HSE06 predicts that scheelite-type TlReO4 has a calculated minimum direct energy gap of 3.82 eV.

r2SCAN+rVV10 gives AsTeI (No. 156) a calculated minimum direct energy gap of 1.25 eV.

HSE06 gives rutile TiO2 a calculated minimum direct energy gap of 3.44 eV, a mass density of 4.29 g/cm3 and a signed distance to the hull of all other phases (positive above) of 31 meV per atom. Experiment gives it a smallest direct gap of 3.2 eV (rutile) and a density of 4.2 g/cm³ (rutile).

HSE06 gives CsPb2Ta3O10 (No. 123) a calculated minimum direct energy gap of 4.12 eV.

HSE06 gives ordered KBr0.5Cl0.5 (No. 166) a calculated minimum direct energy gap of 5.87 eV.

HSE06 gives Zn2(BO3)(OH) (No. 4) a calculated minimum direct energy gap of 5.22 eV. In the lab, it shows a band gap of 5.33 eV (powder, 295 K, diffuse reflectance).

r2SCAN+D4 gives CuCdSeI (No. 164) a calculated minimum direct energy gap of 1.10 eV.

HSE06 predicts that Zr2Ni2InSb (P-4m2) has a calculated minimum direct energy gap of 0.20 eV.